Simulation summary

NaAcSe2 [#166] / HSE06 hybrid DFT / calculated direct band gap 3.55 eV
Al3MoO6 [#155] / r2SCAN+U / formation energy per atom -3.0 eV atom⁻¹
ScTaOs2 [#225] / GGA-PBE / formation energy per atom -0.5 eV atom⁻¹
TiVO4 [#8] / r2SCAN+rVV10 / calculated bandgap 0.4 eV
UCoGa [#189] / r2SCAN meta-GGA / magnetization M 0.5 μB per atom; vs experiment: saturation moment per atom 0.1867 μB (1.8 K, spontaneous magnetisation along c)
Ra2MgMoO6 [#225] / r2SCAN+rVV10 / average volume per atom 14 Å3/atom
Li2Ca5B2N6 [#10] / r2SCAN meta-GGA / ρ 2.61 g/cm3 / signed distance to the hull of all other phases (positive above) 51 meV/atom / cohesive energy (E_coh) 4.75 eV atom⁻¹
BiSbCl6 [#4] / HSE06 hybrid DFT / calculated bandgap 4.2 eV